DFT results

Calculations on the (110) surface of Mg2NbPd3 (P4/mmm) (6.2 Å film) with HSE06 yield a theoretical VBM–CBM gap of 0.0 eV.
With AM05, we obtain for a neutral Se interstitial in Ni3InSnSe2 (R-3m) (28-atom cell) a DOS near E_F (about ±0.4 eV) of 0.471 states/eV per atom.
Calculations on Pb substituting for Ir in Ba2LuIrO6 (Fm-3m) (1 in 4) with PBEsol yield a ΔE_sub of 1.1 eV.
Calculations on Bi2CsPb2Rb (Imm2) with PBEsol (remark: without LO-TO splitting) yield a highest-frequency Γ mode without LO–TO splitting of 91 1/cm.
With HSE06, we obtain for the (010) facet of Cu2S3Sn (Fdd2) (film 11.4 angstroms in thickness) a valence band maximum below the vacuum level of 5.5 eV. Experimentally, Cu2S3Sn (Cc) has an ionisation energy of 5.18 eV (powder, photoemission yield spectroscopy).
Calculations on Hg incorporated on the In sublattice in F3FeIn (Pm-3m) (substituted fraction x = 1/8) with r2SCAN+rVV10 yield a spin polarisation near the Fermi level of -100 %, a net magnetic moment of the simulation cell (spin only) of 33 μB and a highest spin moment of any atom of 3.704 μB.
Calculations on Au incorporated on the Si sublattice in α-quartz O2Si (P3221) (dopant: Au, 8.33%) with LDA (remark: doubtful) yield a theoretical widest DOS gap near the Fermi level E_F of 2.481 eV. In the lab, undoped O2Si (quartz, P3121) shows a band gap of 9.0 eV (approximate).
With vdW-DF2, we obtain for a neutral vacancy on the Zr sublattice (site 1 of 3) in C5HfZr5 (P-1) (relative to the pure elements, supercell of 33 atoms) (remark: doubtful: it includes the strain energy of another functional's geometry) a formation energy of 4.2 eV.
With EAM (force field), we obtain for CoFe3NiPt (Amm2) an average volume per atom of 12 A^3/atom.
With PBEsol, we obtain for the (110) surface of HfAu5Zn4 (P4/mmm) (8.8 Å film) a surface energy γ of 1.2 J m-2.
Calculations on Au incorporated on the Hg sublattice in stannite Cu2HgS4Sn (substituted fraction x = 1/4) with PET-OMAD-S (machine-learned potential) yield a ΔE_sub of 0.6 eV.
Calculations on Au2Hf2In (P42/mnm) with PET-OMat-S (machine-learned potential) (remark: without LO-TO splitting) yield a highest-frequency Γ mode without LO–TO splitting of 168 1/cm.
Calculations on Cu8GaAl2 (P-1) with vdW-DF3-opt2 (remark: doubtful: it includes the strain energy of another functional's geometry) yield a formation enthalpy of -0.1 eV/atom.
Calculations on AlNb5PtW (Pmm2) with PET-OMat-S (machine-learned potential) yield a formation enthalpy of -0.3 eV/atom.
With N12-SX, we obtain for the (100) facet of Ag2I4Te (I4/m) (film 16.0 angstroms in thickness) an electron affinity (EA) of 4.5 eV.
With PBEsol, we obtain for Cd substituting for Ga (site 3 of 3) in Ga3AlAs4 (P21) (1 in 12) a theoretical energy separation between the highest filled and lowest empty states of 0.000 eV.
With PBEsol, we obtain for As4CdSi2Zn (I-4) an electron effective mass of 0.06 m₀.
Calculations on a neutral vacancy on the Al sublattice (site 1 of 2) in Al3As2InP2 (Amm2) (periodic cell with 32 atoms) with rVV10 (remark: doubtful) yield a net magnetic moment of the simulation cell (spin only) of 0.185 μB and a highest spin moment of any atom of 0.018 μB.
With HSE06, we obtain for the (10-10) facet of Ga3Ge2Mg3Pt (P-62m) (film 11.7 angstroms in thickness) (remark: doubtful: it includes the strain energy of another functional's geometry) a surface energy γ of 0.8 J m-2.
With PBEsol, we obtain for a neutral vacancy on the Ta sublattice in Al5CoTa (P4/mmm) (relative to the pure elements, supercell of 28 atoms) a formation energy of 0.1 eV.
With r2SCAN+rVV10, we obtain for a neutral vacancy on the K sublattice in AgCoH6K2 (P-3m1) (relative to the pure elements, supercell of 30 atoms) (remark: doubtful: it includes the strain energy of another functional's geometry) a formation energy of 3.2 eV.
With HSE06, we obtain for I incorporated on the Te sublattice (3-fold site) in LaMnOTe2 (C2/m) (substituted fraction x = 1/12) (remark: not the ground state) a net magnetic moment of the simulation cell (spin only) of 26.99 μB and a highest spin moment of any atom of 4.394 μB.
With PBEsol, we obtain for the (010) facet of Co2Ni2Ru3 (Cm) (film 5.1 angstroms in thickness) a DOS near E_F (about ±0.2 eV) of 1.600 states/eV per atom, a spin polarisation near the Fermi level of -11.78 % and a highest spin moment of any atom of 1.621 μB.
Calculations on As substituting for Si (site 5 of 8) in GeSi4C2 (Cm) (1 in 24) with GFN1-xTB (tight binding) yield a DOS near E_F (about ±0.4 eV) of 0.196 states/eV per atom.